{"compound": "Mn2PtNi5", "space_group": "Pmmm", "system": "+1% uniaxial strain along [100]", "method": "PBE", "net spin moment [μB per atom]": 1.16}
{"compound": "FeGe₂ (iron digermanide)", "space_group": "Fmmm", "system": "at a pressure of 10 GPa", "method": "PBE", "net spin moment [μB per atom]": 0.00}
{"compound": "FePdB2", "space_group": "I-4m2", "method": "PBEsol", "net spin moment [μB per atom]": 0.19}
{"compound": "FeCo₂Ni", "space_group": "P2/m", "system": "lattice parameters set to FeCo₂Pd values", "method": "PBE", "net spin moment [μB per atom]": 1.68}
{"compound": "NbRuN₂Br₂", "space_group": "P6̄m2", "method": "PBE", "net spin moment [μB per atom]": 0.59}
{"compound": "Ca₃BiVO₇", "space_group": "I4mm", "method": "rSCAN", "net spin moment [μB per atom]": 0.08}
{"compound": "CoFe", "space_group": "P2₁/m", "method": "PBEsol", "net spin moment [μB per atom]": 2.15, "lab value": "CoFe (phase not stated): saturation moment per atom 2.4 μB (293 K)"}
{"compound": "Mn₃FePd₃Ni", "space_group": "Imm2", "system": "uniaxial strain ε = +1.5% along [100]", "method": "r²SCAN", "remark": "not the ground state", "net spin moment [μB per atom]": 2.15}
{"compound": "Ca₂RuNbO₆", "space_group": "I4/m", "method": "LDA", "net spin moment [μB per atom]": 0.10}
{"compound": "Ni3Fe", "space_group": "Pmmn", "system": "+3% shear strain between [100] and [001]", "method": "PBEsol", "net spin moment [μB per atom]": 1.12, "lab value": "unstrained Ni3Fe (Cu3Au type, Pm-3m): saturation moment per atom 1.2 μB (0 K, ordered state)"}
{"compound": "inverse Heusler Fe₂NiSi", "system": "at a pressure of 20 GPa", "method": "LDA", "net spin moment [μB per atom]": 0.93, "lab value": "Fe2NiSi (inverse Heusler, Hg2CuTi type, F-43m) at ambient pressure: saturation moment per atom 1.025 μB (SQUID magnetometry)"}
{"compound": "Ti₂NbVO₈", "space_group": "Immm", "method": "SCAN", "net spin moment [μB per atom]": 0.17}